Calculated properties

- Cu3Au-type Ir3Ti: vdW-DF3-opt1 lowest optical phonon at the zone centre (negative if imaginary) 129.5 cm⁻¹
- AgFr2I6Mo (Fm-3m, No. 225): PBEsol+SOC largest spin moment on one atom 2.401 μB, largest orbital moment on one atom, in size 0.004 μB
- Sr3CuAg2As3 (R32), -2% biaxial strain in the (10-10) plane: r2SCAN meta-GGA density of states within about 0.2 eV of the Fermi level 0.124 states/eV per atom, energy relative to the unstrained cell 7.357 meV/atom, mean in-plane stress, positive in tension -2.516 GPa
- Sr2CdAgIn2 (Cm): SevenNet-0 (machine-learned potential) volume 29.1 Å³/atom
- cesium hydrogen difluoride (R-3m, No. 166): r²SCAN+rVV10+SOC volume 22.8 Å³/atom
- TiTaZnC (R3m): TM density of states within about 0.2 eV of the Fermi level 0.623 states/eV per atom, mean Fermi velocity 3.213 10⁵ m/s
- tin disulfide (R-3m, No. 166), +3% [1-100] uniaxial strain: r²SCAN+D3(BJ) (remark: without LO-TO splitting) highest zone-center phonon frequency 354 cm-1; vs measured: unstrained SnS2 (P-3m1): highest zone-centre phonon 339 cm⁻¹ (single crystal, room-temperature far-infrared reflectivity)
- V2Ru3Zn (P4/mmm), -1.6% uniaxial strain along [001]: PET-OMAD-S (machine-learned potential) volume 13.0 Å³/atom